Simulation summary

formula & symmetry & case & theory & remark & result & experiment \\
\hline
Pd4V3 & P6/mmm & - & PET-MAD-S 1.6 (machine-learned potential) & - & volume 14.3 Å³/atom & - \\
Cd2SeS & P3m1 & - & rSCAN & - & computed band gap 1.15 eV & - \\
In2ScN3 & P-3m1 & -2.25% biaxial strain in (0001), no Poisson relaxation & DFT-PBEsol & - & lowest optical phonon at the zone centre (negative if imaginary) 116.3 cm⁻¹; mean electronic relative permittivity 9.160; long-wavelength refractive index (mean over directions) 3.027 & - \\
CdSc2Se4 & Fd-3m & - & PET-MAD-S 1.6 (machine-learned potential) & - & volume 25.6 Å³/atom & - \\
AlGa2AsSe2S & Cm & - & DFT-r2SCAN & - & hole mass (harmonic mean over directions) 0.630 m_e; highest zone-centre vibration of the computed cell 496.4 cm⁻¹; energy of mixing from Ga2AlAsSe3 and Ga2AlAsS3 in the Cm structure -8.032 meV/atom & - \\
Au4W & R-3m & - & EAM (force field) & - & shear modulus (Hill average) 30.72 GPa; Young's modulus (Hill average) 86.81 GPa; elastic constant C11 230.8 GPa; elastic constant C12 150.2 GPa; elastic constant C13 129.2 GPa; elastic constant C33 222.2 GPa & - \\
Ba2CN2Cl2 & C2/m & - & DFT-r2SCAN & - & density 3.679 g/cm³; mean distance to the nearest neighbour 2.225 Å; lattice constant a 10.02 Å; lattice constant b 4.584 Å; lattice constant c 7.637 Å; β of the conventional cell 97.20 ° & - \\
Bi2GeO5 & Cmc2_1 & +1.5% isotropic strain within the (100) plane & DFT-PBEsol & - & energy relative to the unstrained cell 2.119 meV/atom; mean in-plane stress, positive in tension 1.539 GPa & - \\
Sn2Zr4CN & P-3m1 & - & DFT-r2SCAN & - & volume 17.7 Å³/atom & - \\
HgSrF4 & P4/mmm & - & DFT-PBEsol & - & volume 15.1 Å³/atom & - \\
B5N2P2As & R3m & - & DFT-r2SCAN & - & energy of formation -0.14 eV/atom & - \\
ZnPbS2 & Pmn2_1 & 1 GPa & DFT-r2SCAN & without LO-TO splitting & top optical phonon 349 cm-1 & - \\
Al4BNSb4 & R3m & - & PET-OMat-S (machine-learned potential) & - & energy of formation 0.12 eV/atom & - \\
Al2Pt2LaIn & P-3m1 & - & SevenNet-l3i5 (machine-learned potential) & - & elastic constant C44 21.46 GPa; Poisson's ratio (Hill average) 0.389; longitudinal speed of sound in a polycrystal 3.726 km/s; transverse speed of sound in a polycrystal 1.587 km/s; elastic Debye temperature 195.8 K & - \\
HgSr2I4 & R-3m & - & DFT (LDA) & without LO-TO splitting & top optical phonon 163 cm-1 & - \\
AlNiFeTi & F-43m & +3% isotropic strain within the (001) plane & DFT (LDA) & - & net moment 0.00 μB/atom & - \\
W3Ta & P2/m & - & DFT-r2SCAN & - & electron-phonon coupling constant λ 0.166; electrons' mean free path at 300 K 27.06 nm & - \\
BaN2 & C2/c & - & OFR2 & - & volume 17.8 Å³/atom & volume 18.39 Å³/atom (295 K, diffraction) \\
GaRhNbLi & F-43m & - & DFT-HSE06 & - & computed smallest direct gap 1.534 eV; hole mass (harmonic mean over directions) 0.287 m_e & - \\
Cu2CdSnTe4 & I-42m & - & DFT-r2SCAN & - & volume 30.3 Å³/atom & - \\
HfCaGeO5 & C2/c & +3% isotropic strain within the (001) plane & RS-DDH+SOC & - & computed band gap 6.35 eV & - \\
ZrIn3 & I4/mmm & - & DFT-HSE06 & - & density of states within about 0.2 eV of the Fermi level 0.303 states/eV per atom; mean Fermi velocity 7.545 10⁵ m/s & - \\
PdAgCo8 & C2/m & - & DFT-PBEsol & - & computed band gap 0.00 eV & - \\
CuV2CS2 & P3m1 & - & DFT-HSE06 & - & energy of formation -0.70 eV/atom & - \\